Calculated properties

monoclinic ZrSc3O (space group Cm) was studied in r2SCAN, where its energy of formation equals -1.26 eV/atom.

As measured, Al5C3N (P63mc) has a volume of 11.22 Å³/atom (diffraction). Within r2SCAN, hexagonal Al5C3N (space group P63mc) is found to have a volume of 11.3 Å³/atom.

Within HSE06, Ba3Ti2S6 (space group I4/mmm) is found to have an energy of formation of -1.98 eV/atom.

Within r2SCAN, cubic MoHf (space group Pm-3m) is found to have a density of 12.56 g/cm³, a cohesive energy of 5.93 eV/atom and a states at Fermi level of 1.826 per eV per atom.